intermetallic V<sub>5</sub>IrPt<sub>4</sub> [#123]
functional: r2SCAN meta-GGA
volume: 14.1 Å³/atom

potassium lithium uranium selenide (K<sub>2</sub>LiUSe<sub>4</sub>) [#10]
functional: r2SCAN+rVV10
volume: 27.6 Å³/atom

C<sub>12</sub>H<sub>17</sub>NS [#4]
functional: r2SCAN+rVV10
volume: 8.7 Å³/atom

C6H8N4 [Pna21]
functional: r2SCAN+rVV10
volume: 8.0 Å³/atom
measured: volume = 8.45 Å³/atom (100 K, diffraction)

titanium aluminum silicide (TiAl<sub>2</sub>Si) [#139]
functional: r2SCAN meta-GGA
volume: 14.8 Å³/atom

NiCo3O8 [Cmc21]
functional: r2SCAN+U
volume: 9.4 Å³/atom

intermetallic MgRu<sub>2</sub>Sn [#123]
functional: r2SCAN meta-GGA
volume: 15.6 Å³/atom

intermetallic PdPt<sub>12</sub>Cu<sub>3</sub> [#123]
functional: r2SCAN meta-GGA
volume: 14.6 Å³/atom